{"compound": "LiMgFeO₃", "space_group": "Imm2, #44", "system": "uniaxial strain ∥ [001]: -1.5%", "method": "PBEsol+DMFT", "largest long-lived d-shell local moment in the paramagnetic state [Bohr magnetons]": 4.700, "maximum instantaneous local moment of a d shell [Bohr magnetons]": 4.726}
{"compound": "Ni₆PtGe₄", "space_group": "P3m1, #156", "system": "[11-20], [0001] shear strain component = +3%", "method": "PET-OMat-S (machine-learned potential)", "total energy per atom referenced to zero strain [meV per atom]": 0.949, "shearing stress [GPa]": 0.786}
{"compound": "La₂CrCo₃P₄", "space_group": "P-4m2, #115", "method": "optB88-vdW", "net magnetization [μ_B/atom]": 0.2}
{"compound": "SnTe2", "space_group": "R-3m", "method": "r2SCAN+D3(BJ)", "ρ [g/cm3]": 6.536, "⟨dNN⟩ [angstrom]": 2.967, "lattice parameter a [angstrom]": 4.162, "lattice constant c [angstrom]": 56.99, "average distance from the Te site to its 3 nearest neighbors [angstrom]": 2.968}
{"compound": "BaMgCu", "space_group": "P4/nmm", "system": "-1% biaxial strain in the (001) plane", "method": "r2SCAN", "DOS within ~0.2 eV of EF [states/eV per atom]": 0.710, "avg. in-plane stress (+ = tension) [GPa]": -0.413}
{"compound": "InGaAl₂O₆", "space_group": "Cm, #8", "method": "PBEsol", "θD^el [K]": 386.6}
{"compound": "C₈H₁₈N₂Se₄", "space_group": "C2/m, #12", "method": "HSE06+D3(BJ)", "calculated direct band gap [eV]": 2.520}
{"compound": "CsSn₂Br₅", "space_group": "I4/mcm, #140", "method": "TM", "calculated E_gap [eV]": 2.5, "experiment": "optical gap 3.3 eV (powder, diffuse reflectance)"}
{"compound": "Mn3Au4In", "space_group": "I4/mmm", "method": "r2SCAN", "remark": "not the ground state", "DOS within ~0.2 eV of EF [states/eV per atom]": 0.377, "spin polarization P close to the Fermi level [%]": -29.26, "largest local magnetic moment (spin contribution) [Bohr magnetons]": 4.184}
{"compound": "Hf₂SiPTe₂", "space_group": "P-4m2, #115", "method": "r2SCAN+rVV10", "DOS within ~0.2 eV of EF [states/eV per atom]": 0.198}
{"compound": "Ge4Si7C", "space_group": "P3m1", "method": "PET-MAD-S 1.6 (machine-learned potential)", "K0 [GPa]": 90}
{"compound": "TaNi", "space_group": "Pmma, #51", "method": "r2SCAN", "calculated E_gap [eV]": 0.0}
{"compound": "ordered Hf₀.₈Zr₀.₂Fe", "space_group": "P4/mmm, #123", "method": "MACE-MPA-0 (machine-learned potential)", "K0 [GPa]": 145}
{"compound": "NbWS₂Se₂", "space_group": "Pm, #6", "system": "(001) plane strained biaxially by +0.8%", "method": "r2SCAN+D3(BJ)", "longest S bond length in the first coordination shell [angstrom]": 2.442, "ε⊥ (normal to the (001) plane) [%]": -0.302}
{"compound": "C₁₆H₁₀HgN₄O₂", "space_group": "P-1, #2", "method": "rVV10", "calculated direct band gap [eV]": 1.808}
{"compound": "barium fluorozirconate", "space_group": "Fm-3m, #225", "method": "HSE06", "energy at which optical absorption first reaches 10 per micrometre [eV]": 9.704, "optical reflectance for 589 nm light [%]": 2.089, "real refractive index (589 nm)": 1.338, "k (589 nm)": 0.000, "real refractive index (193 nm)": 1.411, "k (193 nm)": 0.000}